Calculations on Ru₉Rh (space group No. 187) ((0001) biaxial strain, ε = -2%) with DFT-r2SCAN yield an a-axis lattice constant of 2.653 Å, a unit-cell edge length c of 21.63 Å, a ρ_calc of 12.76 g/cm3, an average distance from each atom to its closest neighbor of 2.635 Å, a shortest Ru–X distance (X in the first shell) of 2.619 Å and a longest center-to-vertex distance in the Ru coordination polyhedron of 2.688 Å. Calculations on GeSi7 (space group R3m) (+3% uniaxial strain along [0001]) with DFT-PBEsol yield an a-axis lattice constant of 3.843 Å, a unit-cell edge length c of 38.94 Å, a ρ_calc of 2.692 g/cm3, an average distance from each atom to its closest neighbor of 2.372 Å, a shortest Si–X distance (X in the first shell) of 2.366 Å and a longest center-to-vertex distance in the Si coordination polyhedron of 2.446 Å. Calculations on a 2D slab of InTe (indium(II) telluride) with PBE+D3(BJ)+SOC yield an ionization energy of 5.28 eV. With MACE-MPA-0 (machine-learned potential), we obtain for In2GeSiO7 (space group Cm) (remark: without LO-TO splitting) a maximum zone-center phonon frequency (no LO-TO splitting) of 1009 cm⁻¹. With DFT-PBE, we obtain for Y₃Sc₂GaN₆ (space group No. 156) a cell volume per atom of 12.8 Å³/atom. With DFT-PBEsol, we obtain for β-stannous telluride an a-axis lattice constant of 6.289 Å, a ρ_calc of 6.577 g/cm3 and an average distance from each atom to its closest neighbor of 3.145 Å. In experiments on SnTe (Fm-3m), a = 6.304 Å (NaCl structure) and the density is 6.45 g/cm³ (cubic). Calculations on a 2D slab of BiSbTe₃ (in-plane uniaxial ε = +0.75%, ⊥ shortest lattice translation) with CHGNet 0.3.0 (machine-learned potential) yield a total energy per atom referenced to zero strain of 0.084 meV atom⁻¹ and a σ2D (uniaxial, tensile positive) of 0.095 N/m. With MS2, we obtain for Ga3AlN4 (space group Cm) (on the lattice of In3AlN4) a calculated minimum direct band gap of 0.881 eV. Measurements on Ga3AlN4 (alloy, P63mc) find a band gap of 3.95 eV (film, 106 nm, 300 K, spectroscopic ellipsometry). Calculations on Sc₃GaN (space group No. 221) with DFT-PBEsol yield a VRH Poisson's ratio of 0.190, a polycrystalline longitudinal sound velocity of 7.423 km s⁻¹, a transverse elastic wave velocity in the polycrystal of 4.590 km s⁻¹ and an elastic Debye temperature θD of 593.9 K. Calculations on LiGaSe₂ (lithium gallium diselenide) (space group No. 31) with DFT-r2SCAN (remark: doubtful: it includes the strain energy of another functional's geometry) yield an E − E(I4̄2d ordering) of 85.15 meV atom⁻¹. With GFN1-xTB (tight binding), we obtain for ordered In₀.₇₅Ga₀.₂₅P (space group No. 160) a cell volume per atom of 25.3 Å³/atom. Calculations on CoRuGeSi (space group No. 31) with DFT-PBEsol yield a cell volume per atom of 13.1 Å³/atom. Calculations on ScAlNb₂O₈ (space group No. 8) with DFT-r2SCAN yield a ρ_calc of 4.178 g/cm3, an average distance from each atom to its closest neighbor of 1.897 Å, an a-axis lattice constant of 12.51 Å, a b of 3.841 Å, a unit-cell edge length c of 6.679 Å and an angle between the a and c axes of the conventional cell of 107.2 °. Calculations on CeNi2Ge2 (space group I4/mmm) with DFT-PBEsol (remark: doubtful) yield an average DOS within approximately ±0.2 eV of the Fermi level of 1.484 states/eV per atom. With DFT-PBEsol, we obtain for YF₃ (yttrium(III) fluoride) (space group No. 221) a cell volume per atom of 20.3 Å³/atom. When YF3 (Pnma) is measured, the volume is 11.96 Å³/atom (diffraction). Calculations on Li2PbGeS4 (space group I-4) (on the lattice of Li2PbGeSe4) with PBE+D3(BJ) yield a harmonic mean of the directional hole effective masses of 1.054 m₀. With DFT-PBE, we obtain for Mo₆NiRh (space group No. 200) ((110) biaxial strain, ε = +2%) a cell volume per atom of 15.3 Å³/atom. With rev-vdW-DF2, we obtain for NiBrI (space group No. 160) (under biaxial strain of +2% in the (0001) plane, other dimensions fixed) a magnetic moment of 0.00 Bohr magnetons per atom. With DFT-PBEsol, we obtain for ordered Na₂S₀.₅Se₀.₅ (space group No. 123) ((001) biaxial strain, ε = -1%) (remark: doubtful) a harmonic mean of the directional hole effective masses of 0.823 m₀. With DFT-HSE06, we obtain for SnSb₂S₂Te₂ (space group No. 160) ((0001) biaxial strain, ε = +2.4%) (remark: doubtful: the step to a band edge, which was taken from another method's bands, may not hold here) a calculated minimum direct band gap of 0.308 eV. With PET-MAD-S 1.6+D3(BJ) (machine-learned potential), we obtain for ZrPtSe4 (space group P2/c) (+1% biaxial strain in the (100) plane) a cell volume per atom of 23.7 Å³/atom. Calculations on Ni₃AgCu₂Sn₂ (space group No. 65) with DFT (LDA) yield an average DOS within approximately ±0.4 eV of the Fermi level of 0.510 states/eV per atom. Calculations on Ti₃C₂Si (space group No. 194) ((0001) biaxial strain, ε = +1.6%) with CHGNet 0.3.0 (machine-learned potential) yield a total energy per atom referenced to zero strain of 4.810 meV atom⁻¹ and a mean in-plane stress σ∥ (positive = tensile) of 3.700 GPa. Calculations on Ta (space group Fm-3m) with DFT-r2SCAN yield a cell volume per atom of 18.7 Å³/atom. In experiments on Ta (P-421m), the volume is 18.34 Å³/atom (diffraction).